SnGe2Si3N8 (Pm) was studied in PBEsol, where its calculated largest spacing between adjacent energy levels near the Fermi level equals 2.287 eV and its calculated gap between the highest occupied and lowest unoccupied levels equals 2.287 eV. Within HSE06, As substituting for S (next to 3 Cd and 1 Hg) in CdHgS2 (R3m) (1 in 14) is found to have a calculated largest spacing between adjacent energy levels near the Fermi level of 0.563 eV, a calculated gap between the highest occupied and lowest unoccupied levels of 0.239 eV, a total magnetic moment per cell of 1 μB and a maximum local spin moment of 0.174 μB. Within HSE06@PBE, CdHgZn2S4 (Cm) ((10-10) biaxial strain, ε∥ = +1%) is found to have a calculated largest spacing between adjacent energy levels near the Fermi level of 1.705 eV and a calculated gap between the highest occupied and lowest unoccupied levels of 1.705 eV. NaZnAs (P4/nmm) was studied in r2SCAN, where its calculated largest spacing between adjacent energy levels near the Fermi level equals 0.925 eV and its calculated gap between the highest occupied and lowest unoccupied levels equals 0.925 eV. Within r2SCAN, In-site Cd (site 4 of 4) in a sheet of In4Se3S (doped with 6.25% cadmium) is found to have a calculated largest spacing between adjacent energy levels near the Fermi level of 1.530 eV and a calculated gap between the highest occupied and lowest unoccupied levels of 0.385 eV. Within PBE, LiHS (Pcca) is found to have a calculated largest spacing between adjacent energy levels near the Fermi level of 3.428 eV and a calculated gap between the highest occupied and lowest unoccupied levels of 3.428 eV. Within WC, a neutral interstitial Li atom in MgZnO2 (R-3m) (in-plane biaxial strain of -1.6%, (0001) orientation (pseudocubic {111}), 28-atom simulation cell) is found to have a calculated largest spacing between adjacent energy levels near the Fermi level of 2.427 eV and a calculated gap between the highest occupied and lowest unoccupied levels of 0.000 eV. Measurements on Mg0.5Zn0.5O (alloy) find a band gap of 4.5 eV (film, metastable solid solution). A neutral As vacancy (site 3 of 5) in In4AlAs5 (Cm) (30-atom cell) was studied in HSE06, where its calculated largest spacing between adjacent energy levels near the Fermi level equals 0.282 eV, its calculated gap between the highest occupied and lowest unoccupied levels equals 0.000 eV, its total magnetic moment per cell equals 1 μB and its maximum local spin moment equals 0.066 μB. 8H-ZnS was studied in WC, where its calculated largest spacing between adjacent energy levels near the Fermi level equals 1.998 eV and its calculated gap between the highest occupied and lowest unoccupied levels equals 1.998 eV. Experiment gives it a band gap of 3.83 eV (8H). Within AM05, As-site Sn in SrAs2O6 (P-31m) (1-in-6 replacement) is found to have a calculated largest spacing between adjacent energy levels near the Fermi level of 3.267 eV and a calculated gap between the highest occupied and lowest unoccupied levels of 0.000 eV. A neutral O vacancy (site 2 of 3) in Ta2O5 (Cmmm) (under -1% of biaxial strain in the (001) plane, 28-atom cell) was studied in HSE06@PBE, where its calculated largest spacing between adjacent energy levels near the Fermi level equals 2.374 eV and its calculated gap between the highest occupied and lowest unoccupied levels equals 1.679 eV. Experiment gives undoped Ta2O5 (phase not stated) a band gap of 4.2 eV (300 K). Ga2AlN3 (P3m1) was studied in LDA, where its calculated largest spacing between adjacent energy levels near the Fermi level equals 2.607 eV and its calculated gap between the highest occupied and lowest unoccupied levels equals 2.607 eV. Experiment gives Ga2AlN3 (alloy, P63mc) a band gap of 4.09 eV (film, photoluminescence peak). A 2D form of BiSb3Te6 was studied in AM05, where its calculated largest spacing between adjacent energy levels near the Fermi level equals 0.845 eV and its calculated gap between the highest occupied and lowest unoccupied levels equals 0.845 eV. Within B3LYP, Ba2ZrSnO6 (Fm-3m) is found to have a calculated largest spacing between adjacent energy levels near the Fermi level of 5.731 eV and a calculated gap between the highest occupied and lowest unoccupied levels of 5.731 eV. As measured, BaZr0.5Sn0.5O3 (alloy, Pm-3m) has a band gap of 4.2 eV (UV-vis diffuse reflectance at room temperature). Within PBE+D3, Cd-site In (next to 4 S) in Cd2ZnS2Se (Imm2) (doped with 10% indium) is found to have a calculated largest spacing between adjacent energy levels near the Fermi level of 0.926 eV and a calculated gap between the highest occupied and lowest unoccupied levels of 0.000 eV. A neutral interstitial Li atom in Bi2O2Se (I4/mmm) (25-site supercell) was studied in optB86b-vdW, where its calculated largest spacing between adjacent energy levels near the Fermi level equals 0.545 eV and its calculated gap between the highest occupied and lowest unoccupied levels equals 0.000 eV. Sn-site Bi in SnGeO4 (P-42_1m) (1-in-4 replacement) was studied in PBEsol, where its calculated largest spacing between adjacent energy levels near the Fermi level equals 0.445 eV and its calculated gap between the highest occupied and lowest unoccupied levels equals 0.000 eV. Within PBE+D3(BJ), a neutral interstitial Cu atom in 2H-WSe2 (P6_3/mmc) (24-site supercell) is found to have a calculated largest spacing between adjacent energy levels near the Fermi level of 0.478 eV and a calculated gap between the highest occupied and lowest unoccupied levels of 0.000 eV. In experiments on undoped WSe2 (P63/mmc), the band gap is 1.2 eV (indirect). Within LAK, Zr-site Fe in cubic perovskite BaZrO3 (doped with 25% iron) (remark: doubtful) is found to have a calculated largest spacing between adjacent energy levels near the Fermi level of 1.032 eV. In the lab, undoped BaZrO3 (cubic perovskite, Pm-3m) shows a band gap of 4.8 eV (powder, UV-visible spectroscopy). Mg4SnGeSi2N8 (P1) was studied in PBEsol+D3, where its calculated largest spacing between adjacent energy levels near the Fermi level equals 2.885 eV and its calculated gap between the highest occupied and lowest unoccupied levels equals 2.885 eV. A neutral Zr antisite on the Hf site in HfZrO4 (P2_1/m) (24-site supercell) was studied in PBE, where its calculated largest spacing between adjacent energy levels near the Fermi level equals 4.203 eV and its calculated gap between the highest occupied and lowest unoccupied levels equals 4.203 eV. Cl-site O in Cs2TiCl6 (Fm-3m) (1-in-24 replacement) was studied in PBEsol, where its calculated largest spacing between adjacent energy levels near the Fermi level equals 2.119 eV and its calculated gap between the highest occupied and lowest unoccupied levels equals 0.000 eV. In experiments on Cs2TiCl6 (Fm-3m), the optical gap is 2.54 eV (film, optical absorption onset). Within PBEsol, Al4P3As (R3m) is found to have a calculated largest spacing between adjacent energy levels near the Fermi level of 1.220 eV and a calculated gap between the highest occupied and lowest unoccupied levels of 1.220 eV. Te substituting for P (next to 3 Li and 6 Mg) in MgLiP (P-62m) (11.1% Te) was studied in PBEsol (remark: doubtful), where its calculated largest spacing between adjacent energy levels near the Fermi level equals 0.214 eV. When undoped MgLiP (F-43m) is measured, the band gap is 2.43 eV (optical). Al-site Sn (next to 1 As and 3 P) in Al2PAs (R3m) (1-in-14 replacement) was studied in PBE, where its calculated largest spacing between adjacent energy levels near the Fermi level equals 1.401 eV and its calculated gap between the highest occupied and lowest unoccupied levels equals 0.000 eV. Ba3Zr2O7 (I4/mmm) was studied in PBEsol, where its calculated largest spacing between adjacent energy levels near the Fermi level equals 3.131 eV and its calculated gap between the highest occupied and lowest unoccupied levels equals 3.131 eV. A neutral Se antisite on the Sb site (site 1 of 2) in GeSb2Se4 (R3m) (28-site supercell) was studied in PBEsol, where its calculated largest spacing between adjacent energy levels near the Fermi level equals 0.279 eV and its calculated gap between the highest occupied and lowest unoccupied levels equals 0.000 eV. Li-site Pt in Li2PNO6 (R32) (doped with 7.14% platinum) was studied in r2SCANh (remark: doubtful), where its calculated largest spacing between adjacent energy levels near the Fermi level equals 1.700 eV. Within LDA, Si (R-3m) (under -2% of biaxial strain in the (111) plane) is found to have a calculated largest spacing between adjacent energy levels near the Fermi level of 0.276 eV and a calculated gap between the highest occupied and lowest unoccupied levels of 0.276 eV. When unstrained Si (phase not stated) is measured, the band gap is 1.12 eV (298 K, indirect, bulk). cubic ZrOS was studied in vdW-DF, where its calculated largest spacing between adjacent energy levels near the Fermi level equals 2.466 eV and its calculated gap between the highest occupied and lowest unoccupied levels equals 2.466 eV. Mn substituting for Al in Ga3AlN4 (Pm) (1 in 4) was studied in PBEsol, where its calculated largest spacing between adjacent energy levels near the Fermi level equals 0.850 eV and its calculated gap between the highest occupied and lowest unoccupied levels equals 0.093 eV. When Al0.25Ga0.75N (alloy) is measured, the optical gap is 4.2 eV (film, nanostructure, 10 K, approximate absorption edge, waveguide layer in GaN quantum dot heterostructure, photoluminescence excitation). A neutral Sn antisite on the Ge site (4-fold site) in SnGe4SiN8 (C2/m) (28-site supercell) was studied in HSE06@PBE, where its calculated largest spacing between adjacent energy levels near the Fermi level equals 2.870 eV and its calculated gap between the highest occupied and lowest unoccupied levels equals 2.870 eV.